Simulation summary

NaCl-type barium polonide was studied in HSEsol, where its atomic volume equals 44.7 Å^3/atom.
Within PBE, HfZrFe4 (space group F-43m) is found to have an atomic volume of 14.3 Å^3/atom.
Cu2Cr4TeSe5Cl2 (space group P21) was studied in r2SCAN, where its atomic volume equals 20.9 Å^3/atom.
Within rev-vdW-DF2, MoSCl (space group F-43m) is found to have an atomic volume of 18.9 Å^3/atom.
Within PBE, Li2NiN (space group P6/mmm) is found to have an atomic volume of 11.0 Å^3/atom.
Within r2SCAN, lithium orthovanadate (space group P63mc) is found to have an atomic volume of 10.4 Å^3/atom. In the lab, Li3VO4 (Pmn21) shows a volume of 10.65 Å³/atom (diffraction).
Within r²SCAN+rVV10, Ni2HfS4 (space group C2/m) is found to have an atomic volume of 17.3 Å^3/atom.
BaCoAl4Si2 (space group P4/mmm) was studied in r2SCAN, where its atomic volume equals 18.3 Å^3/atom.
Within r2SCAN, Sc2TcO5 (space group C2/m) is found to have an atomic volume of 11.7 Å^3/atom.
K3AlP2 (space group Ibam) was studied in r2SCAN, where its atomic volume equals 28.9 Å^3/atom. Experiment gives K3AlP2 (P-1) a volume of 29.67 Å³/atom (diffraction).
Re4CoOsIr2 (space group Amm2) was studied in r2SCAN, where its atomic volume equals 13.9 Å^3/atom.
CrVI3Cl (space group C2/c) was studied in r²SCAN+U+rVV10, where its atomic volume equals 30.6 Å^3/atom.
Within r2SCAN, NaScSe2 (space group R-3m) is found to have an atomic volume of 23.0 Å^3/atom.
SmZn2 (space group Fd-3m) was studied in r2SCAN, where its atomic volume equals 19.4 Å^3/atom. In the lab, SmZn2 (Imma) shows a volume of 21.01 Å³/atom (diffraction).
vanadium pentoxide (space group P21) was studied in r2SCAN, where its atomic volume equals 13.2 Å^3/atom. When V2O5 (Pmmn) is measured, the volume is 12.80 Å³/atom (292 K, diffraction).
C15 TiCo2 was studied in PBE, where its atomic volume equals 12.3 Å^3/atom. In the lab, it shows a volume of 12.55 Å³/atom (diffraction).
Within PBE, cadmium telluride (space group P6422) is found to have an atomic volume of 32.3 Å^3/atom. Experimentally, CdTe (F-43m) has a volume of 34.01 Å³/atom (diffraction).
Within PBE, Ca2PtSi (space group Amm2) is found to have an atomic volume of 24.7 Å^3/atom.
KClO4 (space group I-42m) was studied in PBE, where its atomic volume equals 18.4 Å^3/atom. As measured, KClO4 (Pnma) has a volume of 14.80 Å³/atom (120 K, diffraction).
Within r2SCAN, LiCu2F6 (space group C2) is found to have an atomic volume of 10.1 Å^3/atom.
Fe3O2(PO4)(OH) (space group P1) was studied in r²SCAN+U+rVV10, where its atomic volume equals 10.7 Å^3/atom.
Within r2SCAN, Hg3O2Cl2 (space group P21/c) is found to have an atomic volume of 19.8 Å^3/atom. When it is measured, the volume is 19.60 Å³/atom (diffraction).
CmAsTe (space group I4/mmm) was studied in r²SCAN+rVV10, where its atomic volume equals 25.7 Å^3/atom.
Na2CaZrF8 (space group I-4) was studied in PBE0, where its atomic volume equals 13.2 Å^3/atom.